{"compound": "lithium metaarsenate (LiAsO3)", "space_group": "R3c, rhombohedral", "system": "without spin polarization", "method": "HSE06+D3", "theoretical energy band gap [eV]": 3.82}
{"compound": "Ni3AlO6", "space_group": "P-3m1", "method": "r2SCAN+U", "theoretical energy band gap [eV]": 0.00}
{"compound": "ordered Mg0.125Zn0.875O", "space_group": "P3m1, trigonal", "method": "r2SCAN+rVV10", "theoretical energy band gap [eV]": 1.49}
{"compound": "Sc4AsTe3", "space_group": "Pm-3m", "method": "DFT (r2SCAN)", "theoretical energy band gap [eV]": 0.00}
{"compound": "Sr4SnN4", "space_group": "C2/c, monoclinic", "method": "DD-r2SCANH with spin-orbit coupling", "theoretical energy band gap [eV]": 2.44}
{"compound": "Cu4Au3Al", "space_group": "P4/mmm, tetragonal", "method": "DFT (r2SCAN)", "theoretical energy band gap [eV]": 0.00}
{"compound": "MgZn3Te4", "space_group": "P-43m", "method": "DD-r2SCANH with spin-orbit coupling", "theoretical energy band gap [eV]": 2.43, "expt.": "MgZn3Te4 (alloy, F-43m): band gap = 2.4 eV (UV-vis-NIR transmittance)"}
{"compound": "CdSiAsP", "space_group": "Cc, monoclinic", "method": "hybrid DFT (HSE06)", "theoretical energy band gap [eV]": 1.82}
{"compound": "strontium thioaluminate (SrAl2S4)", "space_group": "R-3m, rhombohedral", "method": "hybrid DFT (HSE06)", "theoretical energy band gap [eV]": 2.48}
{"compound": "TlTbZnTe3", "space_group": "Cmcm, orthorhombic", "method": "r2SCANh", "remark": "4f levels left out", "theoretical energy band gap [eV]": 2.16}
{"compound": "LaBO3", "space_group": "Pnma", "method": "hybrid DFT (HSE06)", "theoretical energy band gap [eV]": 6.67}
{"compound": "rubidium polyphosphate (RbPO3)", "space_group": "Pnma, orthorhombic", "method": "hybrid DFT (HSE06)", "theoretical energy band gap [eV]": 6.58}
{"compound": "ordered Mg2Ge0.5Si0.5", "space_group": "R-3m, rhombohedral", "method": "r2SCAN+rVV10", "theoretical energy band gap [eV]": 0.39}
{"compound": "Ag2SnTeS2", "space_group": "Cmc21, orthorhombic", "method": "HSE06+D3", "theoretical energy band gap [eV]": 1.23}
{"compound": "dilithium sulfide (Li2S)", "space_group": "Fm-3m, cubic", "method": "HSE06+D3", "theoretical energy band gap [eV]": 4.27}
{"compound": "Ba3PtO4", "space_group": "I4/mmm, tetragonal", "method": "DFT (r2SCAN)", "theoretical energy band gap [eV]": 2.11}
{"compound": "SbAsSe3", "space_group": "P21/c, monoclinic", "method": "hybrid DFT (HSE06)", "theoretical energy band gap [eV]": 1.71}
{"compound": "dysprosium oxysulfide (Dy2O2S)", "space_group": "P-3m1, trigonal", "method": "DD-r2SCANH", "remark": "4f levels left out", "theoretical energy band gap [eV]": 4.75}
{"compound": "Cs2Ag2F5", "space_group": "P4/mmm, tetragonal", "method": "hybrid DFT (HSE06)", "theoretical energy band gap [eV]": 0.00}
{"compound": "ordered Mg0.2Zn0.8S", "space_group": "P3m1, trigonal", "method": "hybrid DFT (HSE06)", "theoretical energy band gap [eV]": 3.50}
{"compound": "Sc5Pd2", "space_group": "C2/c, monoclinic", "method": "DFT (r2SCAN)", "theoretical energy band gap [eV]": 0.00}
{"compound": "Ag4Bi2O5", "space_group": "Pnna, orthorhombic", "method": "hybrid DFT (HSE06)", "theoretical energy band gap [eV]": 2.94}
{"compound": "HfGe", "space_group": "Pnma, orthorhombic", "method": "r2SCAN+rVV10", "theoretical energy band gap [eV]": 0.00, "expt.": "band gap = 0 eV (metallic, no gap)"}
{"compound": "BiScO4", "space_group": "P2/c, monoclinic", "method": "DD-r2SCANH with spin-orbit coupling", "theoretical energy band gap [eV]": 3.14}